Calculations on tetragonal RuNb4Ta4 in I4/mmm with PET-OMat-S (machine-learned potential) yield a polycrystalline shear modulus in the Voigt-Reuss-Hill approximation of 43.38 GPa, a VRH Young's modulus of 121.1 GPa, a C11 of 272.0 GPa, a C12 of 153.6 GPa, a C13 of 156.1 GPa and a C33 of 273.5 GPa.
Calculations on hexagonal Ag3Ca3AsSb2 in P-62m with PET-OMat-S (machine-learned potential) yield a polycrystalline shear modulus in the Voigt-Reuss-Hill approximation of 26.65 GPa, a VRH Young's modulus of 67.73 GPa, a C11 of 82.10 GPa, a C12 of 35.00 GPa, a C13 of 31.47 GPa and a C33 of 83.22 GPa.
Calculations on Sc3PdGa2 in P4/mmm with SevenNet-l3i5 (machine-learned potential) yield a polycrystalline shear modulus in the Voigt-Reuss-Hill approximation of 12.42 GPa, a VRH Young's modulus of 35.43 GPa, a C11 of 90.75 GPa, a C12 of 74.00 GPa, a C13 of 75.50 GPa and a C33 of 84.53 GPa.
With SevenNet-l3i5 (machine-learned potential), we obtain for orthorhombic Pt3Ti3Sc2Y in Amm2 a polycrystalline shear modulus in the Voigt-Reuss-Hill approximation of 19.30 GPa, a VRH Young's modulus of 54.74 GPa, an ω_max(Γ) of the simulation cell of 237.3 1/cm, an energy relative to the composition-weighted average of ScTiPt and YTiPt in their P-62m forms of 3.396 meV/atom, a Poisson's ratio from the Hill-averaged bulk and shear moduli of 0.418 and an isotropic aggregate VP of 3.999 km s⁻¹.
Calculations on tetragonal In2Ti4C in I41/amd with PET-OMat-S (machine-learned potential) yield a polycrystalline shear modulus in the Voigt-Reuss-Hill approximation of 59.82 GPa, a VRH Young's modulus of 153.0 GPa, a C11 of 209.3 GPa, a C12 of 85.28 GPa, a C13 of 76.19 GPa and a C33 of 155.8 GPa.
Calculations on hexagonal Zn5Mg3Co in P-62m with PET-OMat-S (machine-learned potential) yield a polycrystalline shear modulus in the Voigt-Reuss-Hill approximation of 31.20 GPa, a VRH Young's modulus of 80.41 GPa, a C11 of 114.6 GPa, a C12 of 51.43 GPa, a C13 of 43.45 GPa and a C33 of 78.26 GPa.
With PBE0, we obtain for ZnCoTe2O6 in P21/c a polycrystalline shear modulus in the Voigt-Reuss-Hill approximation of 49.35 GPa, a VRH Young's modulus of 124.5 GPa, an ω_max(Γ) of the simulation cell of 733.7 1/cm, a largest single-site spin moment (m_max) of 2.701 Bohr magnetons, an energy relative to the composition-weighted average of CoTeO3 and ZnTeO3 in their Pnma forms of 0.012 meV/atom and a Poisson's ratio from the Hill-averaged bulk and shear moduli of 0.261.
Calculations on wulfenite (lead molybdate) with r²SCAN yield a polycrystalline shear modulus in the Voigt-Reuss-Hill approximation of 26.99 GPa, a VRH Young's modulus of 72.39 GPa, a C11 of 114.6 GPa, a C12 of 70.96 GPa, a C13 of 54.66 GPa and a C33 of 99.77 GPa. Measurements on PbMoO4 (I41/a) find a shear modulus of 24.5 GPa (wulfenite, single crystal, 298 K, isotropic average), a Young's modulus of 66 GPa, a C11 of 109.2 GPa (single crystal), a C12 of 61.9 GPa (single crystal), a C13 of 50.7 GPa (single crystal, 293 K) and a C33 of 91.7 GPa (experiment of Coquin 1971).
With PET-OMat-S (machine-learned potential), we obtain for MgSc5Cu4Ni2 in Cm a polycrystalline shear modulus in the Voigt-Reuss-Hill approximation of 38.24 GPa, a VRH Young's modulus of 100.8 GPa, an ω_max(Γ) of the simulation cell of 262.5 1/cm, an energy relative to the composition-weighted average of MgSc5Cu6 and MgSc5Ni6 in their Immm forms of -6.078 meV/atom, a Poisson's ratio from the Hill-averaged bulk and shear moduli of 0.317 and an isotropic aggregate VP of 5.234 km s⁻¹.
Calculations on tetragonal CdMgCs2Sb2 in P-4m2 with PBEsol yield a polycrystalline shear modulus in the Voigt-Reuss-Hill approximation of 11.35 GPa, a VRH Young's modulus of 28.46 GPa, a C11 of 46.30 GPa, a C12 of 6.81 GPa, a C13 of 11.46 GPa and a C33 of 25.73 GPa.
With SevenNet-l3i5 (machine-learned potential), we obtain for W8Ru6CoNi in Cmmm a polycrystalline shear modulus in the Voigt-Reuss-Hill approximation of 72.07 GPa, a VRH Young's modulus of 198.7 GPa, an ω_max(Γ) of the simulation cell of 215.5 1/cm, an energy relative to the composition-weighted average of W4Ru3Co and W4Ru3Ni in their I4/mmm forms of -1.356 meV/atom, a Poisson's ratio from the Hill-averaged bulk and shear moduli of 0.379 and an isotropic aggregate VP of 4.871 km s⁻¹.
With MACE-MPA-0 (machine-learned potential), we obtain for TiNbCN in C2/m a polycrystalline shear modulus in the Voigt-Reuss-Hill approximation of 157.5 GPa, a VRH Young's modulus of 399.3 GPa, a Poisson's ratio from the Hill-averaged bulk and shear moduli of 0.268, an isotropic aggregate VP of 8.681 km s⁻¹, a transverse elastic wave velocity in the polycrystal of 4.887 km s⁻¹ and a θD from elastic constants of 739.2 K. When TiNbCN (alloy, Fm-3m) is measured, the Young's modulus is 460 GPa (sound velocity) and the Poisson's ratio is 0.22 (sound velocity).
Calculations on PdGe3P2 in P1 with PET-MAD-S 1.6 (machine-learned potential) yield a polycrystalline shear modulus in the Voigt-Reuss-Hill approximation of 50.95 GPa, a VRH Young's modulus of 128.6 GPa, an ω_max(Γ) of the simulation cell of 375.8 1/cm, a Poisson's ratio from the Hill-averaged bulk and shear moduli of 0.262, an isotropic aggregate VP of 5.264 km s⁻¹ and a transverse elastic wave velocity in the polycrystal of 2.989 km s⁻¹.
With HSE06, we obtain for cubic Pb4IrCo3Nb4 in P-43m a polycrystalline shear modulus in the Voigt-Reuss-Hill approximation of 67.00 GPa, a VRH Young's modulus of 177.3 GPa, an energy relative to the composition-weighted average of NbIrPb and NbCoPb in their F-43m forms of 15.14 meV/atom, a Poisson's ratio from the Hill-averaged bulk and shear moduli of 0.323, an isotropic aggregate VP of 4.678 km s⁻¹ and a transverse elastic wave velocity in the polycrystal of 2.391 km s⁻¹.
With PET-OMat-S (machine-learned potential), we obtain for Sr2MnPt3Si4 in P-4m2 a polycrystalline shear modulus in the Voigt-Reuss-Hill approximation of 40.80 GPa, a VRH Young's modulus of 106.6 GPa, a C11 of 145.8 GPa, a C12 of 54.67 GPa, a C13 of 75.93 GPa and a C33 of 124.0 GPa.
With PET-OMat-S (machine-learned potential), we obtain for TiNbSb in P4/nmm a polycrystalline shear modulus in the Voigt-Reuss-Hill approximation of 68.54 GPa, a VRH Young's modulus of 175.2 GPa, a C11 of 195.7 GPa, a C12 of 106.9 GPa, a C13 of 77.04 GPa and a C33 of 275.5 GPa.
Calculations on Ni5Cu7 in P3m1 with SevenNet-0 (machine-learned potential) yield a polycrystalline shear modulus in the Voigt-Reuss-Hill approximation of 46.70 GPa, a VRH Young's modulus of 127.0 GPa, a C11 of 226.7 GPa, a C12 of 135.9 GPa, a C13 of 97.56 GPa and a C33 of 242.5 GPa.
With r²SCAN, we obtain for B1 potassium iodide a polycrystalline shear modulus in the Voigt-Reuss-Hill approximation of 6.65 GPa, a VRH Young's modulus of 16.92 GPa, a C11 of 30.42 GPa, a C12 of 3.40 GPa, a C44 of 3.96 GPa and a Poisson's ratio from the Hill-averaged bulk and shear moduli of 0.273. Experiment gives it a shear modulus of 6.21 GPa, a Young's modulus of 14 GPa, a C11 of 27.4 GPa (single crystal), a C12 of 4.3 GPa (cubic, single crystal, 298 K), a C44 of 3.64 GPa (cubic, single crystal, 300 K) and a Poisson's ratio of 0.29 (polycrystal, 298 K).
Calculations on rhombohedral WMg3O6 in R-3 with PET-OMat-S (machine-learned potential) yield a polycrystalline shear modulus in the Voigt-Reuss-Hill approximation of 64.02 GPa, a VRH Young's modulus of 164.8 GPa, a C11 of 225.4 GPa, a C12 of 90.17 GPa, a C13 of 85.72 GPa and a C33 of 190.4 GPa.
With PBEsol, we obtain for orthorhombic BiCa2PO6 in Cmc21 a polycrystalline shear modulus in the Voigt-Reuss-Hill approximation of 31.62 GPa, a VRH Young's modulus of 82.70 GPa, an ω_max(Γ) of the simulation cell of 1009 1/cm, a Poisson's ratio from the Hill-averaged bulk and shear moduli of 0.308, an isotropic aggregate VP of 4.792 km s⁻¹ and a transverse elastic wave velocity in the polycrystal of 2.526 km s⁻¹.
Calculations on monoclinic Sn8Au5Ag3 in C2/m with SevenNet-l3i5 (machine-learned potential) yield a polycrystalline shear modulus in the Voigt-Reuss-Hill approximation of 14.09 GPa, a VRH Young's modulus of 39.43 GPa, an ω_max(Γ) of the simulation cell of 142.1 1/cm, an energy relative to the composition-weighted average of AuSn and AgSn in their P63/mmc forms of -10.07 meV/atom, a Poisson's ratio from the Hill-averaged bulk and shear moduli of 0.400 and an isotropic aggregate VP of 2.925 km s⁻¹.
With PBEsol, we obtain for monoclinic Al4Pt4NiCoTi2 in Cm a polycrystalline shear modulus in the Voigt-Reuss-Hill approximation of 76.95 GPa, a VRH Young's modulus of 203.5 GPa, an ω_max(Γ) of the simulation cell of 400.6 1/cm, an energy relative to the composition-weighted average of TiCoPt2Al2 and TiNiPt2Al2 in their Amm2 forms of -0.172 meV/atom, a Poisson's ratio from the Hill-averaged bulk and shear moduli of 0.322 and an isotropic aggregate VP of 5.175 km s⁻¹.
With PBEsol, we obtain for orthorhombic MgRb2ClBr3 in Immm a polycrystalline shear modulus in the Voigt-Reuss-Hill approximation of 8.95 GPa, a VRH Young's modulus of 23.32 GPa, a Poisson's ratio from the Hill-averaged bulk and shear moduli of 0.303, an isotropic aggregate VP of 3.003 km s⁻¹ and a transverse elastic wave velocity in the polycrystal of 1.596 km s⁻¹.
Calculations on CuInSe2 in C2 with rVV10 yield a polycrystalline shear modulus in the Voigt-Reuss-Hill approximation of 12.25 GPa, a VRH Young's modulus of 32.30 GPa and a Poisson's ratio from the Hill-averaged bulk and shear moduli of 0.318. Experimentally, CuInSe2 (I-42d) has a shear modulus of 21.81 GPa (polycrystal, 295 K, from pulse-echo speeds of sound) and a Poisson's ratio of 0.35 (polycrystal, 295 K, from pulse-echo speeds of sound). Experimentally, CuInSe2 (chalcopyrite, I-42d) has a Young's modulus of 68.8 GPa (ultrasound).